Calculated properties

r2SCAN-L gives CsCl-type ITl [Pm3̄m] a volume of 38.5 Å³/atom. As measured, it has a volume of 36.99 Å³/atom (diffraction).
r2SCAN+D3 predicts that GeLi₂O₃ [Cmc2₁] has a volume of 10.4 Å³/atom. Measurements on it find a volume of 10.66 Å³/atom (diffraction).
r2SCAN+D4 predicts that Cl₃Sc [R3̄] has a volume of 26.1 Å³/atom. As measured, it has a volume of 26.11 Å³/atom (293 K, diffraction).
r2SCAN+D3 predicts that Ta2AlC MAX phase [P63/mmc] has a volume of 14.1 Å³/atom.
HSE06+D3 gives Ba₃O₁₅Sr₂Ti₅ [C2/m] a volume of 12.0 Å³/atom.
r2SCANh predicts that PrPt [Pnma] has a volume of 24.6 Å³/atom.
optB86b-vdW predicts that AsCNb₂ MAX phase has a volume of 14.3 Å³/atom.
DFT-HSE06 predicts that blue bronze K₃Mo₁₀O₃₀ has a volume of 14.5 Å³/atom. In the lab, it shows a volume of 14.08 Å³/atom (diffraction).